Compound	Space group	Case	Method	Remark	Result	measured
rock-salt HfN	Fm-3m	-	PBEsol	-	ρ 14.06 g/cm^3; ⟨dNN⟩ 2.249 Å; lattice constant a 4.497 Å; average nearest-neighbor distance at the 6-coordinate Hf site 2.249 Å	density 14 g/cm³, a = 4.5 Å (NaCl type)
anatase-type ZrO2	I41/amd	+1.5% uniaxial strain along [001]	rigid-ion Morse (force field)	-	strain energy per atom 1.781 meV per atom; uniaxial stress (tension positive) 2.672 GPa	-
lanthanum copper oxyselenide (LaCuOSe)	P4/nmm, tetragonal	-2% uniaxial strain parallel to [100]	MACE-MPA-0+D3(BJ) (machine-learned potential)	-	mean atomic volume 17.5 Å³/atom	unstrained LaCuOSe (P4/nmm): volume 18.19 Å³/atom (diffraction)
tungsten triselenide (WSe3)	Pm-3m, cubic	-	r2SCAN	-	DOS within ~0.2 eV of EF 0.665 states/eV per atom; average electron speed at the Fermi level 5.921 10⁵ m/s; G_VRH 33.76 GPa; aggregate Young's modulus Y (VRH) 89.12 GPa; elastic stiffness constant C11 177.0 GPa; elastic stiffness constant C12 35.27 GPa	-
Nb4AsP3	Pmm2, orthorhombic	+2% (001) biaxial strain, out-of-plane dimension fixed	SCAN	-	DOS within ~0.2 eV of EF 0.134 states/eV per atom	-
VZr3S2Se6	Pm, monoclinic	-	PBE+D3(BJ)	-	net magnetization 0.09 Bohr magnetons per atom	-
zirconium germanate (ZrGeO4)	P-4m2, tetragonal	-	LDA	-	computed band-gap energy 0.87 eV	-
NbTi2VSi4	Pmmm	-	PET-OMAD-S (machine-learned potential)	-	frequency of the lowest Γ-point optical mode (negative values denote imaginary frequencies) -73.11 cm⁻¹	-
Sr2CaO3	P-3m1, trigonal	+2.4% (0001) biaxial strain, out-of-plane dimension fixed	revPBE+D3	without LO-TO splitting	highest optical phonon frequency at Γ 445 cm⁻¹	-
CuGaF4	R-3m, rhombohedral	-	PBEsol	-	mean atomic volume 10.8 Å³/atom	-
ZnPb3	I4/mmm, tetragonal	-	PBE	-	mean atomic volume 28.7 Å³/atom	-
SrCo3Mn4O12	Im-3, cubic	-	PBE+U	-	net magnetization 1.05 Bohr magnetons per atom	-
CdZnTe2	P-4m2, tetragonal	-	PBEsol	-	frequency of the lowest Γ-point optical mode (negative values denote imaginary frequencies) 42.86 cm⁻¹	-
Be2Cr	P6_3/mmc, hexagonal	(10-10) biaxial strain, ε = -0.8%	PBE	doubtful	mean atomic volume 8.7 Å³/atom	-
HfZr2TiSi4	Pm, monoclinic	+1% uniaxial strain parallel to [001]	PBE	-	computed band-gap energy 0.00 eV	-
Li2TaNbO6	R-3	-3.6% uniaxial strain along [0001]	LDA	-	average electron effective mass 0.60 m_0	-